Computed values

Compound & Space group & Case & Method & Volume [Å³/atom] & observed \\
\hline
β-GaSe & P63/mmc & +2% uniaxial strain along [11-20] & MACE-MPA-0+D3(BJ) (machine-learned potential) & 25.1 & unstrained GaSe (P63/mmc): volume = 24.24 Å³/atom (diffraction) \\
SnO & Pca21 & -1.5% uniaxial strain along [100] & rev-vdW-DF2 & 19.2 & unstrained SnO (P4/nmm): volume = 17.46 Å³/atom (diffraction) \\
C$_{12}$H$_{14}$Cl$_4$N$_4$O$_2$Pt & P$\bar{1}$, #2 & at 4.5 GPa & r2SCAN+D3(BJ) & 9.3 & C12H14Cl4N4O2Pt (P-1) at ambient pressure: volume = 11.25 Å³/atom (173 K, diffraction) \\
Fe3Ge & Pm-3m & +2% uniaxial strain along [001] & MACE-MPA-0 (machine-learned potential) & 12.3 & unstrained Fe3Ge (P63/mmc): volume = 12.21 Å³/atom (diffraction) \\
chalcopyrite AlAgSe$_2$ & I$\bar{4}$2d, #122 & -1.6% uniaxial strain along [110] & PBEsol & 24.0 & unstrained AlAgSe2 (I-42d): volume = 23.83 Å³/atom (diffraction) \\
ordered RuAsTe$_{0.5}$Se$_{0.5}$ & P$\bar{1}$, #2 & - & PBEsol & 18.6 & - \\
CoNiB & Aem2 & +0.75% biaxial strain in the (100) plane & PBEsol & 8.5 & - \\
Al$_3$Rh$_2$ & P$\bar{3}$m1, #164 & - & r2SCAN & 15.3 & - \\